Q: What does PET-OMat-S (machine-learned potential) give for cooperite (PtS) (-0.8% biaxial strain in the (110) plane)?
A: The energy relative to the unstrained cell is 0.881 meV/atom and the mean in-plane stress, positive in tension is -0.998 GPa.

Q: What does HSEsol give for tetragonal Zr3In2Zn (space group P4/mmm)?
A: The volume is 20.1 Å³ per atom.

Q: What does hybrid DFT (HSE06) give for orthorhombic TiW2C2 (space group Immm)?
A: The lowest optical phonon at the zone centre (negative if imaginary) is 164.0 cm⁻¹.

Q: What does PET-OMat-S (machine-learned potential) give for orthorhombic Be4MgSe4Te (space group Imm2)?
A: The bulk modulus is 62 GPa.

Q: What does DFT-PBEsol give for In5P2As2Sb (space group Imm2)?
A: The shear modulus (Hill average) is 26.14 GPa, the Young's modulus (Hill average) is 67.87 GPa, the Poisson's ratio (Hill average) is 0.298, the Vickers hardness (empirical estimate) is 3.947 GPa, the longitudinal speed of sound in a polycrystal is 4.129 km/s and the transverse speed of sound in a polycrystal is 2.215 km/s.

Task: estimate the HISS result for orthorhombic CsHPo (space group Amm2).
Answer: calculated band gap 0.00 eV

Q: What does PET-MAD-S 1.6 (machine-learned potential) give for tetragonal Pd3AuZn4 (space group P4/mmm)?
A: The shear modulus (Hill average) is 29.79 GPa, the Young's modulus (Hill average) is 82.81 GPa, the elastic constant C11 is 153.4 GPa, the elastic constant C12 is 101.7 GPa, the elastic constant C13 is 122.0 GPa and the elastic constant C33 is 129.2 GPa.

Q: What does HISS give for tetragonal BaLa2O2 (space group I4/mmm)?
A: The calculated band gap is 0.00 eV.

Task: estimate the GW (G₀W₀@PBEsol) result for B2 CoAl (space group Pm-3m) (+2.4% shear strain between [110] and [001]).
Answer: calculated band gap 0.00 eV
Measurements on unstrained CoAl (Pm-3m) find a band gap of 0 eV (metallic, no gap).

Q: What does DFT (r2SCAN) give for Zr2Al (space group P-62m)?
A: The lowest optical phonon at the zone centre (negative if imaginary) is 140.0 cm⁻¹.

Task: estimate the DFT (r2SCAN) result for monoclinic MgHgSe2 (space group C2/m).
Answer: formation energy -0.80 eV per atom

Q: What does mBEEF give for monoclinic Pb2SiGe3 (space group Cm)?
A: The density of states within about 0.2 eV of the Fermi level is 0.080 states/eV per atom.

Task: estimate the r²SCAN+D3(BJ) result for YNaSTe (space group Cmmm).
Answer: formation energy -1.84 eV per atom

Q: What does PET-MAD-S 1.6 (machine-learned potential) give for hexagonal HfVCS (space group P-6m2)?
A: The bulk modulus is 176 GPa.

Q: What does DFT (LDA) give for beta-CoGa (+1% uniaxial strain along [001]) (remark: doubtful: the average over energy may be far from the value at the Fermi level itself, and can even change the other way)?
A: The density of states within about 0.2 eV of the Fermi level is 0.672 states/eV per atom and the mean Fermi velocity is 2.781 10⁵ m/s.

Q: What does DFT-PBEsol give for Pt6SnPb5 (space group R32) (-2.25% biaxial strain in the (0001) plane)?
A: The volume is 20.9 Å³ per atom.

Task: estimate the hybrid DFT (HSE06) result for MgZn6Se7 (space group R3m).
Answer: calculated smallest direct gap 2.490 eV

Task: estimate the r²SCAN+D3(BJ)+SOC result for orthorhombic AlPt2In (space group Cmcm) (on the lattice of MgPt2In).
Answer: density of states within about 0.2 eV of the Fermi level 0.351 states/eV per atom

Task: estimate the DFT (r2SCAN) result for orthorhombic Sc2Ni2Si (space group Immm) (-0.75% biaxial strain in the (001) plane) (remark: without LO-TO splitting).
Answer: highest zone-center phonon 399 cm⁻¹

Task: estimate the optPBE-vdW result for Zr2TiS3H3Cl3 (space group Cm).
Answer: electron effective mass 1.85 electron masses

Task: estimate the MACE-MPA-0 (machine-learned potential) result for CrMo3Ru2 (space group R-3m) (-2.4% biaxial strain in the (11-20) plane).
Answer: lowest optical phonon at the zone centre (negative if imaginary) 71.45 cm⁻¹

Q: What does r²SCAN+D3(BJ) give for trigonal HfSeS (space group P3m1) (1 + 1 superlattice)?
A: The mean lattice thermal conductivity at 300 K is 11.57 W/(m K), the lattice thermal conductivity across the c axis at 300 K is 15.99 W/(m K) and the mean lattice thermal conductivity at 300 K with a single isotope of each element is 11.68 W/(m K).

Q: What does PET-OMAD-S (machine-learned potential) give for rhombohedral In2SbAlAs4 (space group R3m)?
A: The formation energy is -0.04 eV per atom.

Q: What does r²SCAN+D3(BJ) give for rhombohedral RbCd2BO3BrCl (space group R3)?
A: The mean electronic relative permittivity is 2.492, the long-wavelength refractive index (mean over directions) is 1.579 and the birefringence (extraordinary less ordinary index) is 0.016.

Task: estimate the vdW-DF2 result for tetragonal SnSe2 (space group I-42d) (-4.5% uniaxial strain along [110]) (remark: doubtful: it relaxed to a cell whose proportions differ from the given one's by over 8%).
Answer: volume 34.4 Å³ per atom
As measured, unstrained SnSe2 (P-3m1) has a volume of 25.73 Å³/atom (diffraction).

Task: estimate the DFT (r2SCAN) result for trigonal Mg2SiO4 (space group P-3m1) (+1.5% biaxial strain in the (0001) plane).
Answer: volume 10.6 Å³ per atom
In experiments on unstrained Mg2SiO4 (Pnma), the volume is 10.37 Å³/atom (diffraction).

Q: What does DFT (LDA) give for cubic MgHfPtZn (space group F-43m)?
A: The density of states within about 0.2 eV of the Fermi level is 0.428 states/eV per atom, the mean Fermi velocity is 4.230 10⁵ m/s, the shear modulus (Hill average) is 63.00 GPa, the Young's modulus (Hill average) is 166.8 GPa, the elastic constant C11 is 200.7 GPa and the elastic constant C12 is 136.0 GPa.

Task: estimate the MS-PBEl result for monoclinic Y4SiSeS2 (space group P2/m) (remark: doubtful: it includes the strain energy of another functional's geometry).
Answer: formation energy -1.72 eV per atom

Task: estimate the HSE12s result for dhcp Pd (space group P6_3/mmc) (remark: without LO-TO splitting).
Answer: highest zone-center phonon 223 cm⁻¹

Task: estimate the rigid-ion Morse (force field) result for gahnite (ZnAl2O4) (remark: without LO-TO splitting).
Answer: highest zone-center phonon 959 cm⁻¹
In experiments on it, the highest zone-centre phonon is 758 cm⁻¹ (single crystal, Raman).

Task: estimate the HSE06+D3 result for orthorhombic CSe2 (space group Cmce) (at 1.5 GPa).
Answer: calculated smallest direct gap 2.657 eV

Q: What does r²SCAN+SOC give for tetragonal MgTiPt2 (space group P4/mmm)?
A: The density of states within about 0.2 eV of the Fermi level is 0.392 states/eV per atom, the largest spin moment on one atom is 0.504 μB and the largest orbital moment on one atom, in size is 0.011 μB.